compound & symmetry & case & method & computed smallest valence-to-conduction band gap at the same k-point [eV] & experimental value \\
\hline
GaS (gallium monosulfide) & P-6m2 & nanosheet, 1 layer & r²SCAN+D3(BJ) & 3.195 & bulk GaS (P63/mmc): smallest direct gap = 2.79 eV (powder, diffuse reflectance) \\
rutile titanium(IV) oxide & P4$_{2}$/mnm & (110) surface, 16.2 Å film & r²SCAN+rVV10 & 2.023 & bulk TiO2 (rutile, P42/mnm): smallest direct gap = 3.2 eV \\
cotunnite strontium difluoride & - & (010) surface, 7.5 Å film & HSE06@PBE & 8.110 & - \\
GeSiO4 & P21 & (001) surface, 14.3 Å film & HSE06@PBE & 4.500 & - \\